Calculated properties

## USbAs (space group P4/nmm)
DFT-PBEsol results
volume per atom: 23.1 Å3/atom
experimental value: volume 24.32 Å³/atom (diffraction)

## BaMgAg2Nb2O8 (space group P-3)
SevenNet-0 (machine-learned potential) results
volume per atom: 15.4 Å3/atom

## K4NiPdS4 (space group C2/m), -3.6% equibiaxial strain in (001)
DFT (r2SCAN) results
volume per atom: 22.3 Å3/atom

## SrMnP (space group P4/nmm), at 4.5 gigapascals
DFT-PBEsol results
volume per atom: 19.6 Å3/atom

## Ba2MgS2Br2 (space group I4/mmm)
hybrid DFT (HSE06) results
volume per atom: 29.3 Å3/atom

## IrRhSi2 (space group P21/m)
OFR2 results
volume per atom: 13.8 Å3/atom

## Sr4ZnCdSi4O2S12 (space group P-4), +2% strain applied along the [100] axis
DFT (r2SCAN) results
volume per atom: 23.2 Å3/atom

## RaAs2O6 (space group P-31m)
PET-MAD-S 1.6 (machine-learned potential) results
volume per atom: 14.0 Å3/atom

## FeTi2S4 (space group Fd-3m), at 2 gigapascals
PET-OMat-S (machine-learned potential) results
volume per atom: 17.5 Å3/atom

## BeZnTe2 (space group Pm), Pm site ordering, fraction of unlike pairs = 58%
MACE-MPA-0 (machine-learned potential) results
volume per atom: 26.4 Å3/atom

## CsNpCuS3 (space group Cmcm)
DFT-PBEsol results
volume per atom: 24.9 Å3/atom
experimental value: volume 25.55 Å³/atom (100 K, diffraction)

## InCuGaF6 (space group P312)
DFT-PBEsol results
volume per atom: 13.9 Å3/atom

## Ca2ScNbO6 (space group Fm-3m)
DFT-PBEsol results
volume per atom: 12.7 Å3/atom

## Nb3RuMo4 (space group P4/mmm)
DFT-PBEsol results
volume per atom: 15.9 Å3/atom

## Al4Zr3C6 (space group R-3m)
DFT (r2SCAN) results
volume per atom: 12.2 Å3/atom
experimental value: Al4Zr3C6 (R3m): volume 11.97 Å³/atom (diffraction)

## BaNiPb3 (space group I4mm)
DFT (r2SCAN) results
volume per atom: 28.2 Å3/atom